DFT results

C26H34N4 (space group #2); r2SCAN+D3(BJ) (remark: doubtful: the cell isn't fully relaxed); m_h* (harmonic average over directions) 1.784 m0
C2Mn3Zn (space group #194), spin-paired calculation; LDA; density of states within about 0.4 eV of the Fermi energy 1.162 states/eV per atom
CaZrSiGeO7 (space group P1), -0.8% biaxial strain in the (001) plane; HSE06; longest Ca–neighbour distance in the first coordination sphere 2.669 Å; strain component in the direction normal to (001) 0.667 %
Cs2H6Si (space group #225), uniaxial strain ∥ [001]: +2%, transverse dimensions constant; PBEsol; ΔE vs. the undeformed cell -0.014 meV atom⁻¹; uniaxial stress (tension positive) 0.606 GPa
AlLaO6P2 (space group #166), cell parameters taken from LaAlB2O6; HSE06; calculated band gap 4.87 eV
NiPtTe10 (space group #12); r2SCAN; cell parameter a 10.41 Å; lattice parameter b 8.140 Å; cell parameter along the c axis 9.821 Å; theoretical density 7.172 g/cm³; average nearest-neighbor distance ⟨d_NN⟩ 2.715 Å; interaxial angle β in the conventional cell 121.7 °
EuGe2-type BaSi2, -1% uniaxial strain parallel to [1-100]; WC; cell volume per atom 24.8 Å^3/atom [experiment: unstrained BaSi2 (P-3m1): volume 25.20 Å³/atom (diffraction)]
AuO2Rh (space group #166), +1.8% shear, axes [1-100] and [0001]; HSE06 (remark: doubtful); calculated minimum direct band gap 3.012 eV
RbCuAlF6 (space group P312); MS-B86bl (remark: doubtful: the average over energy may be far from the value at the Fermi level itself, and can even change the other way); density of states within about 0.2 eV of the Fermi energy 0.590 states/eV per atom
Al3Co4V (space group #123); PBEsol+DMFT; largest long-lived d-shell local moment in the paramagnetic state 0.476 μB; maximum equal-time d-shell moment 1.909 μB; QP mass enhancement 1.628
MoNb3Ru2 (space group #123), uniaxial strain ∥ [001]: +1.5%, transverse dimensions constant; WC (remark: doubtful: the k-mesh, or the interpolation on it, may be too coarse); density of states within about 0.2 eV of the Fermi energy 0.813 states/eV per atom
LiNaS2Zn (space group #156), ε_biax = +0.75% in the (0001) plane; PET-OMat-S (machine-learned potential); cell volume per atom 19.0 Å^3/atom
S2W (space group #187), at 0.5 gigapascals; PET-OMat-S+D3(BJ) (machine-learned potential); cell volume per atom 17.9 Å^3/atom [experiment: S2W (R3m) at ambient pressure: volume 17.74 Å³/atom (diffraction)]
Rb4IrO4 (space group C2/m); HSEsol; calculated band gap 1.54 eV
Cs2GeMg (space group #63), cell parameters taken from Cs2MgPb; r2SCAN; B_0 5 GPa
CaCdLa (space group #107); vdW-DF-cx (remark: without LO-TO splitting); maximum zone-center phonon frequency (no LO-TO splitting) 154 cm^-1
MgNa2S4Sn (space group #82); MGGAC; m_h* (harmonic average over directions) 0.887 m0
FeO4S (space group #15), cell parameters taken from CuSO4; HSE06; net magnetization 0.67 μ_B/atom
MoN4TiZr2 (space group #10), ε_biax = -1.5% in the (100) plane; PET-MAD-S 1.6 (machine-learned potential); ΔE vs. the undeformed cell 5.302 meV atom⁻¹; avg. in-plane stress (+ = tension) -5.162 GPa
C10H14O4Pt (space group P-1), at 2 GPa; HSE06+D3 (remark: doubtful: two programs disagree under rVV10); m_h* (harmonic average over directions) 1.605 m0
ordered Zn0.5Hg0.5S0.25Se0.75 (space group #160); EV93; m_h* (harmonic average over directions) 0.174 m0
GeO6TaY (space group #149), ε_biax = -2% in the (0001) plane; HSE06 (remark: doubtful); m_h* (harmonic average over directions) 2.018 m0
Mo3NbS4Se4 (space group #187); r2SCAN+D3(BJ); cell volume per atom 19.4 Å^3/atom
PdSe3SnTe (space group #4); r2SCAN; minimum first-shell distance around Pd 2.450 Å; longest Pd–neighbour distance in the first coordination sphere 2.793 Å
GaMn2Nb (space group #225), antiferromagnetic order between adjacent (111) planes; AM05 (remark: doubtful: it includes the strain energy of another functional's geometry); E − E_FM (FM-initialized reference) 98.32 meV per Mn atom
ordered In0.625Ga0.375Se (space group #156); PBEsol+D3(BJ); calculated minimum direct band gap 0.400 eV
Au2InPd7Sn2 (space group Cm), at 20 GPa; r2SCAN; cell parameter a 5.740 Å; lattice parameter b 8.885 Å; cell parameter along the c axis 7.242 Å; theoretical density 13.67 g/cm³; average nearest-neighbor distance ⟨d_NN⟩ 2.696 Å; minimum first-shell distance around In 2.669 Å
PbS3V (space group #36); PBEsol; theoretical density 5.237 g/cm³; average nearest-neighbor distance ⟨d_NN⟩ 2.351 Å; cell parameter a 6.409 Å; lattice parameter b 12.39 Å; cell parameter along the c axis 5.657 Å; avg. NN distance at the Pb site (12 neighbors) 3.418 Å
alpha-Cl4Mo, cell parameters taken from NbCl4; MS-B86bl; density of states within about 0.2 eV of the Fermi energy 0.392 states/eV per atom; electron spin polarization in an energy window around E_F 99.68 %; largest local spin magnetic moment μ_spin 0.810 μB
CrGaBr2F (space group P4/mmm), spins ferromagnetic; HSE06; net magnetization 0.80 μ_B/atom
Cr2TaNbC4 (space group Imma), Imma order with 62% unlike pairs; optPBE-vdW (remark: not the ground state; doubtful: it includes the strain energy of another functional's geometry); formation energy per atom -0.23 eV atom⁻¹
V2GaS4 (space group I41/amd); HSE06 (remark: doubtful: the run may have ended in a false, metastable or unconverged electronic or spin state); calculated band gap 0.00 eV